Simulation summary

K2TaSbO6 (space group P4/mmm) by DFT (PBE) -> calculated band-gap energy 0.42 eV
full-Heusler TaRu2Al, pressure: 10 GPa by MS2 -> calculated band-gap energy 0.00 eV
Sc3InN4 (space group P-43m) by rev-vdW-DF2 -> calculated band-gap energy 2.14 eV
wurtzite ZnTe (space group P63mc) by HSE06@PBE -> calculated band-gap energy 2.26 eV; vs experimental value: ZnTe (P63mc): band gap = 2.3 eV (nanostructure, micro-photoluminescence of single nanowires at room temperature)
GeSi2N4 (space group R3m), under uniaxial strain of +3% in the [0001] direction by HSE03 -> calculated band-gap energy 3.33 eV
β-Sn3N4 (space group P63/m), -2% biaxial strain in the (11-20) plane by DFT-LDA -> calculated band-gap energy 0.71 eV; vs experimental value: unstrained Sn3N4 (γ, spinel, Fd-3m): band gap = 1.55 eV
LaScS3 (space group Pnma), -1.5% (010) biaxial strain by DFT (PBEsol) -> calculated band-gap energy 1.67 eV
BiSbSe2Te, two-dimensional crystal by HSE06 hybrid DFT -> calculated band-gap energy 1.32 eV
MgS (space group P63mc) by DFT (PBEsol) -> calculated band-gap energy 3.33 eV
Rb2Te (space group P63/mmc) by HSE06 hybrid DFT -> calculated band-gap energy 2.54 eV; vs experimental value: Rb2Te (phase not stated): band gap = 3.3 eV
RuCuAl4 (space group P4/mmm), +1.5% (110) biaxial strain by SCAN -> calculated band-gap energy 0.00 eV
GdPtSb (space group F-43m) by DFT (PBE) (remark: doubtful: the gap is so narrow that the bands may be crossed or inverted) -> calculated band-gap energy 0.13 eV
In3GaAl4O12 (space group R3), pressure: 5 GPa by HSE06 hybrid DFT -> calculated band-gap energy 4.61 eV
Ga2AlN3 (space group P3m1), +0.8% (10-10) biaxial strain by DFT (PBEsol) -> calculated band-gap energy 2.21 eV; vs experimental value: Ga2AlN3 (alloy, P63mc): band gap = 4.09 eV (film, photoluminescence peak)
CuAu-ordered GaInSb2 (space group P-4m2) by r2SCAN meta-GGA (remark: doubtful: the gap is so narrow that the bands may be crossed or inverted) -> calculated band-gap energy 0.11 eV; vs experimental value: Ga0.5In0.5Sb (alloy, F-43m): band gap = 0.43 eV
Si2N2O (space group Cmc21) by HSE06@PBE -> calculated band-gap energy 6.40 eV
Ta2O5 (space group Cmmm), -1.2% (001) biaxial strain by HSE06@PBE -> calculated band-gap energy 3.97 eV; vs experimental value: Ta2O5 (phase not stated): band gap = 4.0 eV (n-type)
demicheleite-(Cl) (BiSCl) (space group Pnma), biaxially strained by +3% in the (001) plane, cell otherwise fixed by PBE0@PBE -> calculated band-gap energy 3.13 eV; vs experimental value: unstrained BiSCl (SbSI type, Pnma): band gap = 1.89 eV
MoPdGe (space group P-62m) by RPBE -> calculated band-gap energy 0.00 eV
MoRuSi (space group F-43m) by DFT-LDA -> calculated band-gap energy 0.00 eV
TaVO4 (space group Pmn21) by r2SCAN meta-GGA -> calculated band-gap energy 0.00 eV
vaterite CaCO3 (Ama2 model) by HSE06@PBE -> calculated band-gap energy 6.71 eV
TiWN2 (space group R-3m) by PW91 -> calculated band-gap energy 0.00 eV
BaLa2TiO6 (space group R32), pressure: 8 GPa by r2SCAN0 -> calculated band-gap energy 4.48 eV
Ge3Si3N8 (space group C2), +2.4% [001] uniaxial strain, lateral dimensions fixed by DFT (PBE) -> calculated band-gap energy 2.76 eV
PtNiSi2 (space group Pmn21), under uniaxial strain of +3% in the [010] direction by DFT (PBE) -> calculated band-gap energy 0.00 eV
In2GaAlO6 (space group Cm), -3% (001) biaxial strain by HSE06@PBE -> calculated band-gap energy 3.35 eV
CsGaSeTe (space group Pmm2), on the lattice of CsScSeTe by DFT (PBEsol) -> calculated band-gap energy 0.00 eV
Mn2OSe (space group P-4m2), +2% (001) biaxial strain by DFT (PBEsol) -> calculated band-gap energy 0.00 eV
Mo4Te3S5 (space group Cm), -1.5% (100) biaxial strain by HSE06@PBE -> calculated band-gap energy 0.81 eV
InGaNAs (space group P3m1), biaxially strained by +2.4% in the (0001) plane, cell otherwise fixed by DFT (PBEsol) -> calculated band-gap energy 0.00 eV
Sn3ZnO4 (space group Pmm2) by PBE+D3(BJ) (remark: doubtful) -> calculated band-gap energy 0.56 eV